{"formula": "WBO3", "sg": "R-3c", "case": "temperature: 300, grain: 20", "xc": "r2SCAN+U", "remark": "without scattering by spins", "r2SCAN+U Boltzmann-transport lattice thermal conductivity κl along the highest-κ direction at 300 K [W/m-K]": 36.09, "r2SCAN+U BTE mean phonon thermal conductivity at 300 K neglecting phonon-isotope scattering [W/m-K]": 36.05, "a-axis lattice thermal conductivity κ_lat at 300 K (r2SCAN+U, phonon BTE) [W/m-K]": 36.09, "κ_lat,b (300 K, BTE, r²SCAN+U) [W/m-K]": 36.09, "lattice thermal conductivity along the c axis at 300 K (BTE, r2SCAN+U) [W/m-K]": 33.54}
{"formula": "Ag4NiMnAl2O8", "sg": "P2/m", "case": "temperature: 300", "xc": "r2SCAN+U", "remark": "without scattering by spins", "r2SCAN+U Boltzmann-transport lattice thermal conductivity κl along the highest-κ direction at 300 K [W/m-K]": 29.69, "r2SCAN+U BTE mean phonon thermal conductivity at 300 K neglecting phonon-isotope scattering [W/m-K]": 26.43, "a-axis lattice thermal conductivity κ_lat at 300 K (r2SCAN+U, phonon BTE) [W/m-K]": 22.72, "κ_lat,b (300 K, BTE, r²SCAN+U) [W/m-K]": 29.69, "lattice thermal conductivity along the c axis at 300 K (BTE, r2SCAN+U) [W/m-K]": 26.44}
{"formula": "KCuO2", "sg": "Cmcm", "case": "temperature: 300", "xc": "r2SCAN+U", "r2SCAN+U Boltzmann-transport lattice thermal conductivity κl along the highest-κ direction at 300 K [W/m-K]": 13.20, "r2SCAN+U BTE mean phonon thermal conductivity at 300 K neglecting phonon-isotope scattering [W/m-K]": 6.28, "four-phonon contribution to the total scattering rate of heat-carrying phonons at 300 K (BTE, r2SCAN+U) [%]": 15.2, "phonon mean free path at 50% cumulative lattice thermal conductivity at 300 K (BTE, r2SCAN+U) [nm]": 8.2, "a-axis lattice thermal conductivity κ_lat at 300 K (r2SCAN+U, phonon BTE) [W/m-K]": 2.04, "κ_lat,b (300 K, BTE, r²SCAN+U) [W/m-K]": 3.35}
{"formula": "Cs4Cu6O5", "sg": "P-62c", "case": "temperature: 300", "xc": "r2SCAN+U", "r2SCAN+U Boltzmann-transport lattice thermal conductivity κl along the highest-κ direction at 300 K [W/m-K]": 0.43, "r2SCAN+U BTE mean phonon thermal conductivity at 300 K neglecting phonon-isotope scattering [W/m-K]": 0.35, "four-phonon contribution to the total scattering rate of heat-carrying phonons at 300 K (BTE, r2SCAN+U) [%]": 24.9, "phonon mean free path at 50% cumulative lattice thermal conductivity at 300 K (BTE, r2SCAN+U) [nm]": 1.6, "a-axis lattice thermal conductivity κ_lat at 300 K (r2SCAN+U, phonon BTE) [W/m-K]": 0.31, "κ_lat,b (300 K, BTE, r²SCAN+U) [W/m-K]": 0.31}
{"formula": "Ag2BiNi2V2O8(AsO4)", "sg": "I41/acd, No. 142", "case": "temperature: 300", "xc": "r2SCAN+U", "remark": "without scattering by spins", "r2SCAN+U Boltzmann-transport lattice thermal conductivity κl along the highest-κ direction at 300 K [W/m-K]": 1.10, "r2SCAN+U BTE mean phonon thermal conductivity at 300 K neglecting phonon-isotope scattering [W/m-K]": 1.08, "a-axis lattice thermal conductivity κ_lat at 300 K (r2SCAN+U, phonon BTE) [W/m-K]": 1.10, "κ_lat,b (300 K, BTE, r²SCAN+U) [W/m-K]": 1.10, "lattice thermal conductivity along the c axis at 300 K (BTE, r2SCAN+U) [W/m-K]": 1.03}
{"formula": "PtVO4", "sg": "I41md, No. 109", "case": "temperature: 300, grain: 50", "xc": "r2SCAN+U", "remark": "without scattering by spins", "r2SCAN+U Boltzmann-transport lattice thermal conductivity κl along the highest-κ direction at 300 K [W/m-K]": 33.83, "r2SCAN+U BTE mean phonon thermal conductivity at 300 K neglecting phonon-isotope scattering [W/m-K]": 26.27, "a-axis lattice thermal conductivity κ_lat at 300 K (r2SCAN+U, phonon BTE) [W/m-K]": 22.34, "κ_lat,b (300 K, BTE, r²SCAN+U) [W/m-K]": 22.34, "lattice thermal conductivity along the c axis at 300 K (BTE, r2SCAN+U) [W/m-K]": 33.83}
{"formula": "NaCuO2", "sg": "C2/m", "case": "temperature: 300", "xc": "r2SCAN+U", "r2SCAN+U Boltzmann-transport lattice thermal conductivity κl along the highest-κ direction at 300 K [W/m-K]": 40.07, "r2SCAN+U BTE mean phonon thermal conductivity at 300 K neglecting phonon-isotope scattering [W/m-K]": 18.74, "four-phonon contribution to the total scattering rate of heat-carrying phonons at 300 K (BTE, r2SCAN+U) [%]": 13.3, "phonon mean free path at 50% cumulative lattice thermal conductivity at 300 K (BTE, r2SCAN+U) [nm]": 24.5, "a-axis lattice thermal conductivity κ_lat at 300 K (r2SCAN+U, phonon BTE) [W/m-K]": 6.29, "κ_lat,b (300 K, BTE, r²SCAN+U) [W/m-K]": 40.07}
{"formula": "CaCo5O10", "sg": "C2/c", "case": "temperature: 300", "xc": "r2SCAN+U", "remark": "without scattering by spins", "r2SCAN+U Boltzmann-transport lattice thermal conductivity κl along the highest-κ direction at 300 K [W/m-K]": 41.22, "r2SCAN+U BTE mean phonon thermal conductivity at 300 K neglecting phonon-isotope scattering [W/m-K]": 24.75, "a-axis lattice thermal conductivity κ_lat at 300 K (r2SCAN+U, phonon BTE) [W/m-K]": 8.30, "κ_lat,b (300 K, BTE, r²SCAN+U) [W/m-K]": 30.49, "lattice thermal conductivity along the c axis at 300 K (BTE, r2SCAN+U) [W/m-K]": 41.22}
{"formula": "Na2VO2F", "sg": "C2/m", "case": "temperature: 300", "xc": "r2SCAN+U", "remark": "without scattering by spins", "r2SCAN+U Boltzmann-transport lattice thermal conductivity κl along the highest-κ direction at 300 K [W/m-K]": 10.27, "r2SCAN+U BTE mean phonon thermal conductivity at 300 K neglecting phonon-isotope scattering [W/m-K]": 8.69, "a-axis lattice thermal conductivity κ_lat at 300 K (r2SCAN+U, phonon BTE) [W/m-K]": 10.27, "κ_lat,b (300 K, BTE, r²SCAN+U) [W/m-K]": 10.21, "lattice thermal conductivity along the c axis at 300 K (BTE, r2SCAN+U) [W/m-K]": 5.58}
{"formula": "Cu2MgHfO4", "sg": "Pnnm", "case": "temperature: 300", "xc": "r2SCAN+U", "r2SCAN+U Boltzmann-transport lattice thermal conductivity κl along the highest-κ direction at 300 K [W/m-K]": 9.05, "r2SCAN+U BTE mean phonon thermal conductivity at 300 K neglecting phonon-isotope scattering [W/m-K]": 7.33, "four-phonon contribution to the total scattering rate of heat-carrying phonons at 300 K (BTE, r2SCAN+U) [%]": 20.7, "phonon mean free path at 50% cumulative lattice thermal conductivity at 300 K (BTE, r2SCAN+U) [nm]": 30.8, "a-axis lattice thermal conductivity κ_lat at 300 K (r2SCAN+U, phonon BTE) [W/m-K]": 6.47, "κ_lat,b (300 K, BTE, r²SCAN+U) [W/m-K]": 6.13}
{"formula": "CuBO2", "sg": "I-42d, No. 122", "case": "temperature: 300, grain: 20", "xc": "r2SCAN+U", "r2SCAN+U Boltzmann-transport lattice thermal conductivity κl along the highest-κ direction at 300 K [W/m-K]": 8.92, "r2SCAN+U BTE mean phonon thermal conductivity at 300 K neglecting phonon-isotope scattering [W/m-K]": 8.72, "four-phonon contribution to the total scattering rate of heat-carrying phonons at 300 K (BTE, r2SCAN+U) [%]": 23.5, "phonon mean free path at 50% cumulative lattice thermal conductivity at 300 K (BTE, r2SCAN+U) [nm]": 43.3, "a-axis lattice thermal conductivity κ_lat at 300 K (r2SCAN+U, phonon BTE) [W/m-K]": 8.49, "κ_lat,b (300 K, BTE, r²SCAN+U) [W/m-K]": 8.49}
{"formula": "WMo(BO3)2", "sg": "R-3, No. 148", "case": "temperature: 300", "xc": "r2SCAN+U", "remark": "without scattering by spins", "r2SCAN+U Boltzmann-transport lattice thermal conductivity κl along the highest-κ direction at 300 K [W/m-K]": 31.90, "r2SCAN+U BTE mean phonon thermal conductivity at 300 K neglecting phonon-isotope scattering [W/m-K]": 30.85, "a-axis lattice thermal conductivity κ_lat at 300 K (r2SCAN+U, phonon BTE) [W/m-K]": 31.90, "κ_lat,b (300 K, BTE, r²SCAN+U) [W/m-K]": 31.90, "lattice thermal conductivity along the c axis at 300 K (BTE, r2SCAN+U) [W/m-K]": 25.37}
{"formula": "Pt2VO6", "sg": "C2/m", "case": "temperature: 300, grain: 50", "xc": "r2SCAN+U", "remark": "without scattering by spins", "r2SCAN+U Boltzmann-transport lattice thermal conductivity κl along the highest-κ direction at 300 K [W/m-K]": 32.42, "r2SCAN+U BTE mean phonon thermal conductivity at 300 K neglecting phonon-isotope scattering [W/m-K]": 23.14, "a-axis lattice thermal conductivity κ_lat at 300 K (r2SCAN+U, phonon BTE) [W/m-K]": 17.95, "κ_lat,b (300 K, BTE, r²SCAN+U) [W/m-K]": 32.42, "lattice thermal conductivity along the c axis at 300 K (BTE, r2SCAN+U) [W/m-K]": 19.18}
{"formula": "LaTi(BO3)2", "sg": "P21/m, No. 11", "case": "temperature: 300", "xc": "r2SCAN+U", "remark": "without scattering by spins", "r2SCAN+U Boltzmann-transport lattice thermal conductivity κl along the highest-κ direction at 300 K [W/m-K]": 3.80, "r2SCAN+U BTE mean phonon thermal conductivity at 300 K neglecting phonon-isotope scattering [W/m-K]": 3.57, "a-axis lattice thermal conductivity κ_lat at 300 K (r2SCAN+U, phonon BTE) [W/m-K]": 3.34, "κ_lat,b (300 K, BTE, r²SCAN+U) [W/m-K]": 3.80, "lattice thermal conductivity along the c axis at 300 K (BTE, r2SCAN+U) [W/m-K]": 3.37}
{"formula": "CuPd3O4", "sg": "Pnnm, No. 58", "case": "temperature: 300", "xc": "r2SCAN+U", "remark": "without scattering by spins", "r2SCAN+U Boltzmann-transport lattice thermal conductivity κl along the highest-κ direction at 300 K [W/m-K]": 56.62, "r2SCAN+U BTE mean phonon thermal conductivity at 300 K neglecting phonon-isotope scattering [W/m-K]": 58.87, "a-axis lattice thermal conductivity κ_lat at 300 K (r2SCAN+U, phonon BTE) [W/m-K]": 52.32, "κ_lat,b (300 K, BTE, r²SCAN+U) [W/m-K]": 54.52, "lattice thermal conductivity along the c axis at 300 K (BTE, r2SCAN+U) [W/m-K]": 56.62}
{"formula": "Mg3MnO4", "sg": "Cmmm, No. 65", "case": "temperature: 300", "xc": "r2SCAN+U", "remark": "without scattering by spins", "r2SCAN+U Boltzmann-transport lattice thermal conductivity κl along the highest-κ direction at 300 K [W/m-K]": 22.12, "r2SCAN+U BTE mean phonon thermal conductivity at 300 K neglecting phonon-isotope scattering [W/m-K]": 20.05, "a-axis lattice thermal conductivity κ_lat at 300 K (r2SCAN+U, phonon BTE) [W/m-K]": 16.98, "κ_lat,b (300 K, BTE, r²SCAN+U) [W/m-K]": 19.07, "lattice thermal conductivity along the c axis at 300 K (BTE, r2SCAN+U) [W/m-K]": 22.12}
{"formula": "SrWO4", "sg": "P21/c", "case": "temperature: 300", "xc": "r2SCAN+U", "r2SCAN+U Boltzmann-transport lattice thermal conductivity κl along the highest-κ direction at 300 K [W/m-K]": 1.36, "four-phonon contribution to the total scattering rate of heat-carrying phonons at 300 K (BTE, r2SCAN+U) [%]": 12.8, "phonon mean free path at 50% cumulative lattice thermal conductivity at 300 K (BTE, r2SCAN+U) [nm]": 8.3, "a-axis lattice thermal conductivity κ_lat at 300 K (r2SCAN+U, phonon BTE) [W/m-K]": 0.91, "κ_lat,b (300 K, BTE, r²SCAN+U) [W/m-K]": 1.26, "lattice thermal conductivity along the c axis at 300 K (BTE, r2SCAN+U) [W/m-K]": 1.35, "observed": "SrWO4 (I41/a): thermal conductivity = 3.133 W/(m K) (in the basal plane, 303.15 K, laser flash diffusivity with DSC specific heat); SrWO4 (scheelite, I41/a): thermal conductivity = 2.948 W/(m K) (along c)"}
{"formula": "Ni2Mn2Cr2O9", "sg": "P-3c1, No. 165", "case": "temperature: 300", "xc": "r2SCAN+U", "remark": "without scattering by spins", "r2SCAN+U Boltzmann-transport lattice thermal conductivity κl along the highest-κ direction at 300 K [W/m-K]": 27.89, "r2SCAN+U BTE mean phonon thermal conductivity at 300 K neglecting phonon-isotope scattering [W/m-K]": 27.82, "a-axis lattice thermal conductivity κ_lat at 300 K (r2SCAN+U, phonon BTE) [W/m-K]": 26.75, "κ_lat,b (300 K, BTE, r²SCAN+U) [W/m-K]": 26.75, "lattice thermal conductivity along the c axis at 300 K (BTE, r2SCAN+U) [W/m-K]": 27.89}
{"formula": "Cu3PdO3", "sg": "C2/c, No. 15", "case": "temperature: 300", "xc": "r2SCAN+U", "remark": "without scattering by spins", "r2SCAN+U Boltzmann-transport lattice thermal conductivity κl along the highest-κ direction at 300 K [W/m-K]": 15.23, "r2SCAN+U BTE mean phonon thermal conductivity at 300 K neglecting phonon-isotope scattering [W/m-K]": 14.29, "a-axis lattice thermal conductivity κ_lat at 300 K (r2SCAN+U, phonon BTE) [W/m-K]": 15.13, "κ_lat,b (300 K, BTE, r²SCAN+U) [W/m-K]": 13.80, "lattice thermal conductivity along the c axis at 300 K (BTE, r2SCAN+U) [W/m-K]": 14.13}
{"formula": "ZnNi3O4", "sg": "Pm-3m, No. 221", "case": "temperature: 300", "xc": "r2SCAN+U", "remark": "without scattering by spins", "r2SCAN+U Boltzmann-transport lattice thermal conductivity κl along the highest-κ direction at 300 K [W/m-K]": 28.77, "r2SCAN+U BTE mean phonon thermal conductivity at 300 K neglecting phonon-isotope scattering [W/m-K]": 29.44, "a-axis lattice thermal conductivity κ_lat at 300 K (r2SCAN+U, phonon BTE) [W/m-K]": 28.77, "κ_lat,b (300 K, BTE, r²SCAN+U) [W/m-K]": 28.77, "lattice thermal conductivity along the c axis at 300 K (BTE, r2SCAN+U) [W/m-K]": 28.77}
{"formula": "CuBe3AlO5", "sg": "R3m, No. 160", "case": "temperature: 300, grain: 20", "xc": "r2SCAN+U", "r2SCAN+U Boltzmann-transport lattice thermal conductivity κl along the highest-κ direction at 300 K [W/m-K]": 110.79, "r2SCAN+U BTE mean phonon thermal conductivity at 300 K neglecting phonon-isotope scattering [W/m-K]": 87.27, "four-phonon contribution to the total scattering rate of heat-carrying phonons at 300 K (BTE, r2SCAN+U) [%]": 6.2, "phonon mean free path at 50% cumulative lattice thermal conductivity at 300 K (BTE, r2SCAN+U) [nm]": 49.9, "a-axis lattice thermal conductivity κ_lat at 300 K (r2SCAN+U, phonon BTE) [W/m-K]": 110.79, "κ_lat,b (300 K, BTE, r²SCAN+U) [W/m-K]": 110.79}
{"formula": "MgNiMnF6", "sg": "P42nm, No. 102", "case": "temperature: 300", "xc": "r2SCAN+U", "remark": "without scattering by spins", "r2SCAN+U Boltzmann-transport lattice thermal conductivity κl along the highest-κ direction at 300 K [W/m-K]": 9.51, "r2SCAN+U BTE mean phonon thermal conductivity at 300 K neglecting phonon-isotope scattering [W/m-K]": 8.29, "a-axis lattice thermal conductivity κ_lat at 300 K (r2SCAN+U, phonon BTE) [W/m-K]": 7.54, "κ_lat,b (300 K, BTE, r²SCAN+U) [W/m-K]": 7.54, "lattice thermal conductivity along the c axis at 300 K (BTE, r2SCAN+U) [W/m-K]": 9.51}
{"formula": "CoAlO3", "sg": "R-3, No. 148", "case": "temperature: 300", "xc": "r2SCAN+U+rVV10", "r2SCAN+U Boltzmann-transport lattice thermal conductivity κl along the highest-κ direction at 300 K [W/m-K]": 47.84, "r2SCAN+U BTE mean phonon thermal conductivity at 300 K neglecting phonon-isotope scattering [W/m-K]": 47.34, "four-phonon contribution to the total scattering rate of heat-carrying phonons at 300 K (BTE, r2SCAN+U) [%]": 2.0, "phonon mean free path at 50% cumulative lattice thermal conductivity at 300 K (BTE, r2SCAN+U) [nm]": 93.3, "a-axis lattice thermal conductivity κ_lat at 300 K (r2SCAN+U, phonon BTE) [W/m-K]": 47.84, "κ_lat,b (300 K, BTE, r²SCAN+U) [W/m-K]": 47.84}
{"formula": "Rb2Ni2Cr3O12", "sg": "P213, No. 198", "case": "temperature: 300", "xc": "r2SCAN+U", "remark": "without scattering by spins", "r2SCAN+U Boltzmann-transport lattice thermal conductivity κl along the highest-κ direction at 300 K [W/m-K]": 0.90, "r2SCAN+U BTE mean phonon thermal conductivity at 300 K neglecting phonon-isotope scattering [W/m-K]": 0.90, "a-axis lattice thermal conductivity κ_lat at 300 K (r2SCAN+U, phonon BTE) [W/m-K]": 0.90, "κ_lat,b (300 K, BTE, r²SCAN+U) [W/m-K]": 0.90, "lattice thermal conductivity along the c axis at 300 K (BTE, r2SCAN+U) [W/m-K]": 0.90}